Computed values

According to GW (G₀W₀@PBE), monoclinic Rb2LiIrI2Br4 in C2/m, monoclinic has a theoretical bandgap energy of 3.22 eV. According to PBEsol+D3, gray selenium has a theoretical bandgap energy of 0.78 eV. In experiments on it, the band gap is 1.74 eV. At the mBEEF level, BaHfN2 in I-42d (on the lattice of BaTiN2) shows a theoretical bandgap energy of 2.81 eV. In experiments on unstrained BaHfN2 (P4/nmm), the band gap is 2.17 eV (polycrystal, optical absorption edge). According to GGA-PBEsol, BaMgS2O8 in R-3 (+2.4% biaxial strain in the (10-10) plane, other dimensions held) has a theoretical bandgap energy of 5.86 eV. At the HISS level, monoclinic Sc-Ti-V-Ni compound Sc4TiVNi6 in C2/m, monoclinic (at a pressure of 10 GPa) shows a theoretical bandgap energy of 0.00 eV. At the DFT-LDA level, rhombohedral Au-Sn compound Au5Sn in R32, rhombohedral ([0001] axis strained uniaxially by +1.5%) shows a theoretical bandgap energy of 0.00 eV. Experiment gives unstrained Au5Sn (R32) a band gap of 0 eV (a metal, no gap). According to HSE12s, MgBeZnTe3 in P3m1 has a theoretical bandgap energy of 2.87 eV. According to DFT-LDA, cubic Cu4SeO in P-43m, cubic has a theoretical bandgap energy of 1.21 eV. At the r2SCAN+D3(BJ)-ATM level, CdZn3W4O16 in P2 (-1% biaxial strain in the (100) plane) shows a theoretical bandgap energy of 3.35 eV. At the B3LYP level, rhombohedral PbB2GeO6 in R-3, rhombohedral shows a theoretical bandgap energy of 5.67 eV. At the r2SCAN+D3(BJ) level, monoclinic Hf3ZrO8 (hafnium zirconium oxide) in Pm, monoclinic shows a theoretical bandgap energy of 3.81 eV. At the rVV10 level, Al3GaTeSe2S in Pm shows a theoretical bandgap energy of 1.05 eV. According to HSE, La2Zr2O5Se2 in I4/mmm (at 6 GPa) has a theoretical bandgap energy of 2.56 eV. According to r2SCAN+D4, tetragonal Mg-Al compound MgAl4 in I4/m, tetragonal has a theoretical bandgap energy of 0.00 eV. At the N12-SX level, rhombohedral FeAuF6 (iron gold fluoride) in R-3, rhombohedral ((10-10)-plane biaxial strain: +1.6%, cell clamped out of plane) shows a theoretical bandgap energy of 2.34 eV. According to WC, tetragonal Pd5InSb (palladium indium antimonide) in P4/mmm, tetragonal has a theoretical bandgap energy of 0.00 eV. According to r2SCAN+rVV10, rhombohedral tungsten ditelluride (WTe2) in R3m, rhombohedral ((0001) plane strained biaxially by +3%) has a theoretical bandgap energy of 0.52 eV. In the lab, WTe2 (1T') shows a band gap of 0.06 eV (monolayer, film, epitaxial, approximate, spin-orbit gap, STS and ARPES). According to DFT-LDA, triclinic K2SnSe3 (potassium tin selenide) in P-1, triclinic ((001) plane strained biaxially by -1.5%) has a theoretical bandgap energy of 1.52 eV. According to HSE, trigonal mercury telluride (HgTe) in P3221, trigonal has a theoretical bandgap energy of 1.36 eV. In experiments on HgTe (phase not stated), the band gap is 0.0 eV (zero-gap material). At the r²SCAN level, monoclinic Ag3InGa2O6 (silver indium gallium oxide) in C2/m, monoclinic shows a theoretical bandgap energy of 0.91 eV. According to HSE, FrLiHgS2 in I-4m2 (+1.5% shear strain between [110] and [001]) has a theoretical bandgap energy of 2.06 eV. According to DFT-LDA, fluorite-type SrCl2 in Fm-3m has a theoretical bandgap energy of 4.85 eV. When SrCl2 (Fm-3m) is measured, the band gap is 7.5 eV (Cl K and L2). At the r²SCAN level, tetragonal LiKMoO4 (lithium potassium molybdenum oxide) in I-4, tetragonal (same cell size and shape as LiAgMoO4) shows a theoretical bandgap energy of 4.92 eV. At the WC level, tetragonal Lu2SbTe in P4/mmm, tetragonal shows a theoretical bandgap energy of 0.00 eV.